DFT results

Ta2W2Mo2As5P [Cm] by LDA → V/N 16 Å³/atom
β-Mn2V2O7 [C2/m, #12] by MACE-MPA-0 (machine-learned potential) → V/N 14 Å³/atom [experimental value: volume 12.85 Å³/atom (diffraction)]
AlGa3O6 [Cm, #8] by revPBE+D3 → V/N 10 Å³/atom
karrooite (MgTi2O5) by LDA → V/N 11 Å³/atom [experimental value: volume 11.37 Å³/atom (diffraction)]